First-principles data

With r²SCAN-L, we obtain for wurtzite MgTe in P63mc an E$_f$ of -1.01 eV/atom. In the lab, it shows a formation enthalpy of -209.3 kJ/mol (wurtzite, 298 K). Calculations on clinopyroxene FeCaSi$_2$O$_6$ with MS2 yield an E$_f$ of -2.60 eV/atom. As measured, it has a formation enthalpy of -2839.9 kJ/mol, or -2.9434 eV/atom (hedenbergite, 298 K). Calculations on Tl$_2$Te (thallous telluride) in No. 15 with OFR2 yield an E$_f$ of -0.32 eV/atom. As measured, it has a formation enthalpy of -80.3 kJ/mol, or -0.277 eV/atom (298 K). Calculations on HgF in I4/mmm with DFT (PBE) yield an E$_f$ of -1.20 eV/atom. Experiment gives it a formation enthalpy of -485.34 kJ/mol for Hg2F2 (298 K). Calculations on cubic perovskite barium metatitanate with revPBE+D3 yield an E$_f$ of -3.09 eV/atom. In the lab, BaTiO3 (P4mm) shows a formation enthalpy of -3.4405 eV/atom (298 K). With r²SCAN0, we obtain for inverse spinel cobalt gallate in No. 74 an E$_f$ of -2.09 eV/atom. Calculations on TiBe12 in I4/mmm with MS2 yield an E$_f$ of -0.13 eV/atom. Calculations on MnPSe$_3$ (manganese selenophosphate) in No. 148 with DFT (PBEsol) yield an E$_f$ of -0.21 eV/atom. With rev-vdW-DF2, we obtain for ScCl$_3$ (scandium trichloride) in No. 148 an E$_f$ of -2.32 eV/atom. Experiment gives it a formation enthalpy of -925.1 kJ/mol (298 K). Calculations on full-Heusler SnTiRu$_2$ with DFT (PBEsol) yield an E$_f$ of -0.58 eV/atom. With DFT (PBE), we obtain for Ti3AlC2 in P63/mmc an E$_f$ of -0.78 eV/atom. Calculations on cubic dimagnesium stannide with HSE06, corrected for spin-orbit coupling yield an E$_f$ of -0.24 eV/atom. As measured, it has a formation enthalpy of -0.26 eV/atom (experimental value quoted from earlier work). With r²SCAN+D4, we obtain for CeCu2Si2 in I4/mmm an E$_f$ of -0.62 eV/atom. Calculations on rock-salt SnTe in Fm-3m with r²SCAN0 yield an E$_f$ of -0.23 eV/atom. In the lab, it shows a formation enthalpy of -61.3 kJ/mol (298 K). Calculations on EuPd2Si2 in I4/mmm with vdW-DF2 yield an E$_f$ of -0.63 eV/atom. Calculations on 1T-zirconium disulphide with SCAN yield an E$_f$ of -1.80 eV/atom. Measurements on it find a formation enthalpy of -577.4 kJ/mol (hexagonal, 298 K).